ZrCuSi2 in P4/nmm, (100) surface, 5.5 Å film by AM05 (remark: doubtful: it includes the strain energy of another functional's geometry) -> surface formation energy 2.3 J/m^2
Ni-Cu-Au compound NiCu2Au in P2/m by DFT-LDA -> atomic volume 12 Å³/atom
Mg-Ag compound Mg3Ag5 in C222 by EAM (force field) (remark: doubtful: it relaxed to a cell whose proportions differ from the given one's by over 8%) -> atomic volume 19 Å³/atom
Al2GaBNP3 in Amm2 by MACE-MPA-0 (machine-learned potential) -> bulk modulus B 82 GPa
AcN in P63mc, Si substituting for N, 16.7% Si by DFT (PBEsol) (remark: doubtful: a missing or small moment may come from starting with too little spin, or none) -> density of states within about 0.4 eV of the Fermi energy 0.628 states/eV per atom
rock-salt NaCl in Fm-3m, (001) surface, 5.6 Å film by DFT (r2SCAN) -> surface formation energy 0.2 J/m^2; vs lab value: surface energy 0.3 J/m² ((001) face, extrapolated to 0 K, cleavage or contact angle)
theta-TaN in P-6m2, (11-20)-oriented surface, slab thickness = 5.9 Å by PET-MAD-S 1.6 (machine-learned potential) -> surface formation energy 3.3 J/m^2
zinc-blende CdSe, (110)-oriented surface, slab thickness = 11.0 Å by PET-OMat-S+D3(BJ) (machine-learned potential) -> surface formation energy 0.5 J/m^2
CaGaGeH in P3m1, (11-20)-oriented surface, slab thickness = 10.4 Å by PBE+D3 -> electron affinity 3.6 eV
TaNb2Ru9 in P-3m1, (0001) surface, 20.0 Å film by DFT (PBEsol) -> density of states within about 0.2 eV of the Fermi energy 1.086 states/eV per atom
rutile-type ZrO2, nitrogen at the oxygen position, 1/16 substitution by PBE0 -> theoretical HOMO-LUMO gap 3.361 eV, total spin magnetic moment of the cell 1 μB, maximum local spin moment 0.665 μB
cubic BaF2, (111)-oriented surface, slab thickness = 7.2 Å by DFT-LDA -> electron affinity 1.5 eV
Co-Ni-Al compound CoNiAl2 in P4/mmm by DFT-LDA -> magnetic moment per atom 0.1 μ_B/atom
hafnium molybdenum carbide (HfMoC) in Pnma, neutral hafnium vacancy, 24-atom simulation cell, with respect to the elemental phases by MACE-MPA-0 (machine-learned potential) -> defect formation enthalpy ΔHf 3.8 eV
GeBi2Se2Te2 in R3m, two-dimensional structure, layer number N = 1 by r²SCAN+rVV10 -> theoretical E_gap 0.6 eV
tungsten titanium oxide (WTiO4) in Cm by DFT (r2SCAN) -> atomic volume 12 Å³/atom
tungsten molybdenum silicide (W2MoSi6) in C222 by PET-OMat-S (machine-learned potential) (remark: without LO-TO splitting) -> highest Γ-point phonon frequency 414 cm⁻¹
BiSb3Te6 in Cm, neutral Bi-on-Sb antisite (site 3 of 3), 30-atom cell by PBE+D4 -> density of states within about 0.4 eV of the Fermi energy 0.183 states/eV per atom
3R-MoSe2 in R3m, sheet, 3 layers by rVV10 -> theoretical E_gap 0.9 eV; vs lab value: MoSe2 (3-layer polytype, R3m): optical gap 1.4 eV (nanostructure, 2 layers, 4 K, photoluminescence)
ordered Mg0.5Zn0.5O in P3m1, (11-20)-oriented surface, slab thickness = 6.6 Å by DFT (PBE) -> electron affinity 3.6 eV
Ti2Pt6Si7Ge in P1, near configuration by DFT (PBE) -> density of states within about 0.4 eV of the Fermi energy 0.506 states/eV per atom, binding energy Eb of the defect pair (negative for attraction) -0.047 eV
calcite-type InBO3 by DFT (PBE) -> ΔEf -2.0 eV atom⁻¹
α-CdSO4, (100)-oriented surface, slab thickness = 13.2 Å by hybrid DFT (HSE06) -> theoretical E_gap 4.6 eV
Mg2PBr in R3m, (11-20)-oriented surface, slab thickness = 12.7 Å by PBE+D3 (remark: doubtful: it includes the strain energy of another functional's geometry) -> surface formation energy 0.5 J/m^2
ordered In0.5Ga0.5N in P3m1, (11-20)-oriented surface, slab thickness = 8.4 Å by HSE06@PBE -> theoretical lowest direct bandgap 1.695 eV; vs lab value: In0.5Ga0.5N (alloy, wurtzite, P63mc): band gap 1.75 eV (film, 295 K, optical absorption)
rock-salt ScN, (110)-oriented surface, slab thickness = 8.0 Å by DFT (r2SCAN) -> electron affinity 3.1 eV
Zr4TaNbW2C8 in P-1 by DFT-LDA (remark: doubtful: it includes the strain energy of another functional's geometry) -> enthalpy of mixing ΔH_mix from the C2/m end members Zr2NbWC4 and Zr2TaWC4 -0.130 meV atom⁻¹
LiNbO3-type LiTaO3 by DFT (r2SCAN) -> ΔEf -2.9 eV atom⁻¹; vs lab value: formation enthalpy -1419.2 kJ/mol (hexagonal, 298 K)
AuPS4 in I-4, (100)-oriented surface, slab thickness = 6.6 Å by DFT (r2SCAN) -> ionization potential (IP) 6.5 eV
GaAl4P3Sb2 in R3m, (11-20) surface, 8.1 Å film by DFT (PBE) -> ionization potential (IP) 5.2 eV
ruthenium nickel silicide (RuNiSi2) in Pmn21, (010)-oriented surface, slab thickness = 10.9 Å by DFT (r2SCAN) -> surface formation energy 2.9 J/m^2
ordered Hf0.5Zr0.5O2 in Pc, (010)-oriented surface, slab thickness = 10.1 Å by SevenNet-l3i5 (machine-learned potential) -> surface formation energy 1.6 J/m^2